* 6H-silicon carbide, initial structure: P63mc, variant 1: PBEsol volume 10 Å³/atom; vs lab value: volume 10.36 Å³/atom (6-layer polytype, diffraction)
* tin dioxide (SnO$_{2}$) (space group #61): rigid-ion Morse (force field) volume 12 Å³/atom; vs lab value: SnO2 (P42/mnm): volume 11.92 Å³/atom (diffraction)
* WMoIrPt (space group Pmm2): PBE volume 15 Å³/atom
* copper chloride Cu$_{2}$Cl$_{3}$ (space group #167): MACE-MPA-0 (machine-learned potential) volume 19 Å³/atom